Computed values

With DFT-PBEsol, we obtain for SrLi6Zn4 in No. 187 a volume of 18.9 Å³/atom.
Calculations on ZrSnTe4 in No. 44 with DFT (LDA) yield a density of states within about 0.2 eV of the Fermi level of 0.335 states/eV per atom.
Calculations on ordered Al0.5Ga0.5 in No. 63 with hybrid DFT (HSE06) (remark: doubtful: it relaxed to a cell whose proportions differ from the given one's by over 8%; without LO-TO splitting) yield a highest zone-center phonon of 277 cm-1.
With LC-ωPBE, we obtain for AgC4N3 in Ima2 (+0.8% biaxial strain in the (010) plane) a calculated smallest direct gap of 10.13 eV.
Calculations on L1₁-ordered PtCu with DFT (r2SCAN) yield a bulk modulus of 219 GPa.
With PBEsol+DMFT, we obtain for Co5Te8 in C2/m a largest lasting moment of a d shell in the paramagnet of 0.440 μB, a largest instantaneous moment of a d shell of 1.411 μB and a mass enhancement of the quasiparticles of 1.381.
When Cu2ZnSnS4 (I-4) is measured, the volume is 20.02 Å³/atom (293 K, diffraction). Calculations on Cu2ZnSnS4 in I-4 with MACE-MPA-0+D3(BJ) (machine-learned potential) yield a volume of 19.5 Å³/atom.
With hybrid DFT (HSE06), we obtain for HfTaW2Ge2 in P4mm (on the lattice of HfTaV2Ge2) a density of states within about 0.2 eV of the Fermi level of 0.398 states/eV per atom, an elastic constant C11 of 335.2 GPa, an elastic constant C12 of 400.6 GPa, an elastic constant C13 of 144.9 GPa, an elastic constant C33 of 487.8 GPa and an elastic constant C44 of 101.3 GPa.